Computed values

formula, symmetry, system, method, remark, result, experiment
Bi₂SSe₂Sn, Imm2, -, PBE, -, formation energy -0.22 eV/atom, -
beta-Co, -, "(110)-oriented surface, 4.9 Å thin film", PBEsol, -, surface energy 2.86 J/m2, "Co (Fm-3m): mean surface energy 2.282 J/m² (high temperature, near melting point)"
AsGa, -, "(110)-oriented surface, 6.0 Å thin film", PBEsol+D3(BJ), -, electron affinity 4.85 eV, "electron affinity 4.07 eV (single crystal, (110) face, photoelectric threshold minus gap)"
Na6SiTe, P-6m2, "(11-20) surface, 10.6 Å film", PET-OMat-S (machine-learned potential), -, surface energy 0.22 J/m2, -
BeO₂Zn, I4̄2d, "(110)-oriented surface, 9.0 Å thin film", HSE06@PBE, -, computed band gap 4.58 eV, -
ordered In₀.₅Ga₀.₅Sb, P3m1, "neutral Ga self-interstitial, 36-atom cell, μi = μi(pure element)", PBEsol, doubtful, formation energy 0.75 eV, -
BeCuIrLi, F4̄3m, "(110)-oriented surface, 7.8 Å thin film", PBE, doubtful: it includes the strain energy of another functional's geometry, surface energy 1.40 J/m2, -
NiP₃Si₂, -, "slab model of the (010) surface, ~11 Å thick, indexed on the ordered crystal's axes, outermost P replaced by Sb", PBEsol, -, mean distance to the nearest neighbour 2.317 Å; height between the outermost atoms 10.88 Å; distance from a replaced site to the nearest atom of the rest of the film 2.585 Å, -
Al₂Ga₂O₈Si, C2/m, "(001)-oriented surface, 22.5 Å thin film", PBE, -, electron affinity 4.93 eV, -
Li₄N₄PbSr₃, I4̄2m, -, PET-OMat-S (machine-learned potential), -, volume 17.9 Å³/atom, -
Al₉Nb₂Ta, Immm, "neutral Nb vacancy, 36 atoms/cell", PBEsol, -, density of states within about 0.4 eV of the Fermi level 0.224 states/eV per atom, -
r-BN, -, "2D sheet, 1 layer thick", LDA (VWN), -, computed smallest direct gap 4.546 eV, "BN (hexagonal (layered), P63/mmc): smallest direct gap 6.42 eV (film, 300 K, photocurrent excitation spectroscopy)"
H₄MnNa, Cmmm, "(010)-oriented surface, 6.8 Å thin film", PBE, doubtful: it includes the strain energy of another functional's geometry, surface energy 0.06 J/m2, -
TiNbRu2, Fm-3m, "(110) surface, 6.6 Å film", SevenNet-l3i5 (machine-learned potential), -, surface energy 1.64 J/m2, -
InAl2As3, Imm2, -, PET-OMat-S (machine-learned potential), -, formation energy -0.39 eV/atom, -
monoclinic GaTe, C2/m, "2D sheet, 3-layer", PBE+D3(BJ), -, mean distance to the nearest neighbour 2.560 Å; height between the outermost atoms 20.14 Å; mean spacing of the layers 7.333 Å, -
Pd₃Rb₂Se₄, Fddd, "(010)-oriented surface, 8.3 Å thin film", PBEsol, -, work function 4.41 eV, -
Bi₂S₃Sb₂Te₃, Cm, -, r2SCAN, doubtful: it includes the strain energy of another functional's geometry, formation energy -0.21 eV/atom, -
Cu₂Ge₂Y, I4/mmm, "(100)-oriented surface, 8.0 Å thin film", PBE, -, work function 4.16 eV, -
NbRu₆TaTi₄, Amm2, -, PW91, doubtful: it includes the strain energy of another functional's geometry, energy of mixing from Ti2TaRu3 and Ti2NbRu3 in the Cmmm structure -0.445 meV/atom, -
CaMgSi, -, "slab model of the (112̄0) surface, ~9 Å thick, indexed on the ordered crystal's axes, outermost Mg replaced by Sc", PBEsol, -, mean distance to the nearest neighbour 2.779 Å; height between the outermost atoms 7.544 Å; distance from a replaced site to the nearest atom of the rest of the film 2.607 Å, -
GaBP2, P3m1, "Si substituting for Ga, 1 in 9", PBEsol, -, lattice constant a 3.483 Å; lattice constant c 5.882 Å; mean distance from the doped site to its 4 nearest neighbours 2.217 Å; change in volume per atom -0.777 %, -
O1-NiO2, P-3m1, "sheet, 1 layer", HSE03, -, computed band gap 2.73 eV, -
PtS₂Se₂Zr, -, "S-site I (next to 1 Pt and 2 Zr) in a sheet, I doping level: 12.5%", r2SCAN, -, height between the outermost atoms 4.128 Å; mean distance from the doped site to its 3 nearest neighbours 3.145 Å; change in area per atom -0.351 %, -
Se₂Sn, P6₂22, -, MACE-MPA-0 (machine-learned potential), doubtful: it relaxed to a cell whose proportions differ from the given one's by over 8%, volume 43.8 Å³/atom, Se2Sn (P-3m1): volume 25.73 Å³/atom (diffraction)
Al₃Ga₄InSb₈, R3m, -, SevenNet-l3i5 (machine-learned potential), -, elastic constant C44 15.22 GPa; highest zone-centre vibration of the computed cell 271.9 cm⁻¹; energy of mixing from GaAlSb2 and GaInSb2 in the R3m structure 1.845 meV/atom; Poisson's ratio (Hill average) 0.290; Vickers hardness (empirical estimate) 2.549 GPa; longitudinal speed of sound in a polycrystal 3.413 km/s, -
ThTiB4, Cmmm, "La substituting for Th, 1 in 4", r2SCAN, -, substitution energy 0.91 eV, -
Sc2InN3, -, "(001) film, about 10 Å thick ({110} on the underlying cubic axes), with Al for the outermost Sc", revPBE, doubtful: the gap is so narrow that the bands may be crossed or inverted, computed smallest direct gap 0.083 eV, -
CGaTa₂ MAX phase, -, "(101̄0)-oriented surface, 5.4 Å thin film", PET-OMat-S (machine-learned potential), -, surface energy 2.48 J/m2, -
alpha-quartz SiO2, P3121, "(0001) surface, 5.5 Å film", SevenNet-0 (machine-learned potential), -, surface energy 2.22 J/m2, "SiO2 (quartz, P3121): mean surface energy 0.78 J/m² (powder)"
AuCuAl4, I422, "(100) surface, 12.3 Å film", PBE, -, work function 4.42 eV, -
CoNi₂S₄, I4₁/amd, "neutral Co self-interstitial, 28-atom cell, μi = μi(pure element)", MACE-MPA-0 (machine-learned potential), -, formation energy 0.02 eV, -